Calculated properties

Calculations on an Au_Ta center in B-Ta2O5 (C2/c) (1 in 12) with DSH yield a calculated widest gap in the density of states around E_F of 3.561 eV and a calculated HOMO-LUMO gap of 3.561 eV. In experiments on undoped Ta2O5 (Amm2), the band gap is 4.0 eV (powder, diffuse reflectance). Calculations on a (010) slab of Ni2Sr2As2N (C2/m) (4.0 Å film) with r2SCAN+rVV10 yield a γ_surf of 1.13 J/m2. With vdW-DF2, we obtain for a Zn_Ga center (4-fold site) in Ga3Au4Sr2Ge (C222) (1 in 9) (remark: doubtful: it relaxed to a cell whose proportions differ from the given one's by over 8%) a mean density of states in a window of roughly ±0.4 eV centred on E_F of 0.486 states/eV per atom. With GGA-PBEsol, we obtain for CoRh3Ti4 (P4/mmm) a mean density of states in a window of roughly ±0.4 eV centred on E_F of 1.114 states/eV per atom and a highest spin magnetic moment among all atomic sites of 0.760 Bohr magnetons. With HISS, we obtain for the (10-10) surface of YPt2Sn (P63/mmc) (3.9 Å film) a mean density of states in a window of roughly ±0.2 eV centred on E_F of 0.414 states/eV per atom. With r2SCAN meta-GGA, we obtain for a neutral Ga_Pd center (4-fold site) in Ga4Pd3PtCa2 (P-4m2) (30-atom cell, from the pure elements) (remark: doubtful: it includes the strain energy of another functional's geometry) an E_form of 1.06 eV. Calculations on a (100) slab of Cr3Zn2O8 (C2/m) (4.7 Å film) with rMS-RPBEl yield a vacuum work function of 5.01 eV. Calculations on a W_Ti center in AlTi2Sr3O9 (P-3m1) (1 in 6) with HISS yield a mean density of states in a window of roughly ±0.4 eV centred on E_F of 0.207 states/eV per atom. Calculations on a Zn_Bi center (next to 3 Bi) in sulphotsumoite (Bi3Te2S) (5.56% Zn) with r2SCAN+D4 (remark: doubtful: the moment doesn't fit the electron count, so bands are partly filled on this k-mesh) yield a net spin magnetization integrated over the cell of 0.523 Bohr magnetons and a highest spin magnetic moment among all atomic sites of 0.051 Bohr magnetons. Calculations on a neutral Ga vacancy (site 1 of 3) in Cu4Ga3AlO8 (P2/m) (32-atom cell) with HSE06 hybrid DFT yield a calculated widest gap in the density of states around E_F of 1.268 eV, a calculated HOMO-LUMO gap of 0.000 eV, a net spin magnetization integrated over the cell of 3 Bohr magnetons and a highest spin magnetic moment among all atomic sites of 0.284 Bohr magnetons. Calculations on a (100) slab of SnTiZr (I4/mmm) (4.0 Å film) with r2SCAN meta-GGA yield a mean density of states in a window of roughly ±0.2 eV centred on E_F of 1.040 states/eV per atom and a spin polarization P close to the Fermi level of 27.77 %. Calculations on Nb4NaK3O12 (Im-3m) with SevenNet-l3i5+D3(BJ) (machine-learned potential) yield a formation energy from the elements of -2.48 eV atom⁻¹. Calculations on a (001) slab of NbAlO4 (P2/c) (9.7 Å film) with HSE03 yield a calculated VBM–CBM gap of 4.06 eV. Calculations on PtAu3 (Pmmm) with HSE06 hybrid DFT yield a calculated VBM–CBM gap of 0.00 eV. With HSE06 hybrid DFT, we obtain for a (11-20) slab of HgSbAs (R3m) (3.9 Å film) a mean density of states in a window of roughly ±0.2 eV centred on E_F of 0.234 states/eV per atom. With TM, we obtain for BaCaCdPBi (Cmc2_1) (remark: doubtful: it includes the strain energy of another functional's geometry) a formation energy from the elements of -0.84 eV atom⁻¹. Calculations on the (110) surface of Ca2W2N5 (C2/m) (14.0 Å film) with GGA-PBEsol yield a γ_surf of 1.25 J/m2. Calculations on a neutral Mo_Br center in Mo3S3Br (R-3) (28-atom cell) with PBEsol+DMFT yield a largest paramagnetic-state d-shell local moment at long times of 0.100 Bohr magnetons and a maximum instantaneous local moment of a d shell of 1.758 Bohr magnetons. With r2SCAN meta-GGA, we obtain for a Cr_Fe center in AlFe2Ge (Fm-3m) (1 in 16) (remark: doubtful: the cells may be in different spin or electronic states, so their differences needn't come from the stated change) a substitutional energy of -0.34 eV. With HSE06 hybrid DFT, we obtain for a Cs_K center in AlKFr2Cl6 (Fm-3m) (1 in 4) a calculated widest gap in the density of states around E_F of 5.962 eV and a calculated HOMO-LUMO gap of 5.962 eV. With HSE12s, we obtain for a freestanding sheet of γ′-GaSe (R-3m) (3 layers) a calculated smallest valence-to-conduction band gap at the same k-point of 2.189 eV. In the lab, bulk GaSe (P-6m2) shows a smallest direct gap of 2.13 eV (10 K, quoted from Cingolani 1988). With HSE06 hybrid DFT, we obtain for LaBaNO (Pca2_1) an atomic volume of 23.6 Å³/atom. With r2SCAN+D3(BJ), we obtain for Hf3C2Si (P63/mmc) a mean density of states in a window of roughly ±0.4 eV centred on E_F of 0.257 states/eV per atom. With r2SCAN meta-GGA, we obtain for the (10-10) surface of Zr2V3Ru (P63/mmc) (13.6 Å film) an avg. NN distance r_NN of 2.652 Å, a height difference between the highest and lowest nuclei in the film of 12.03 Å and a smallest interatomic separation of 2.446 Å. Calculations on a (11-20) slab of Al3Cu3Ag (R3m) (4.1 Å film) with GGA-PBEsol (remark: doubtful: the cells may differ in a second way, such as a distortion that only some of them made, so their differences needn't come from the stated change) yield a mean density of states in a window of roughly ±0.2 eV centred on E_F of 0.329 states/eV per atom. Calculations on Ga2Mg3Ba (P-1) with r2SCAN meta-GGA yield a mean density of states in a window of roughly ±0.4 eV centred on E_F of 0.446 states/eV per atom. Calculations on a (110) slab of ZnCoIrZr (F-43m) (6.5 Å film) with r2SCAN meta-GGA yield an avg. NN distance r_NN of 2.563 Å, a height difference between the highest and lowest nuclei in the film of 4.618 Å and a smallest interatomic separation of 2.445 Å. Calculations on a neutral Ga vacancy (3-fold site) in Ba2Sr3InGa5 (P-6m2) (33-atom cell) with HSE06 hybrid DFT yield a mean density of states in a window of roughly ±0.4 eV centred on E_F of 0.459 states/eV per atom. Calculations on a (010) slab of CuSbSe (Pnma) (6.1 Å film) with r2SCAN+D3(BJ) yield an IP of 4.92 eV. Calculations on Cd12Be3As2Se13 (P1) (close pair) with r2SCAN+D4 yield an energy change ΔE on forming the pair from isolated defects of -1.092 eV. Calculations on a (001) slab of Ni2ZrGe3 (I4/mmm) (11.9 Å film) with r2SCAN meta-GGA yield an avg. NN distance r_NN of 2.416 Å, a height difference between the highest and lowest nuclei in the film of 9.745 Å and a smallest interatomic separation of 2.241 Å. With r2SCAN meta-GGA, we obtain for Fe substituting for B (site 2 of 4) in B3Si (Imma) (1 in 48) a lattice parameter along the a axis of 8.317 Å, a lattice parameter b of 12.70 Å, a unit cell dimension c of 6.223 Å, an average bond length at the dopant site (6 nearest neighbors) of 2.019 Å and a relative change in volume per atom of 0.837 %.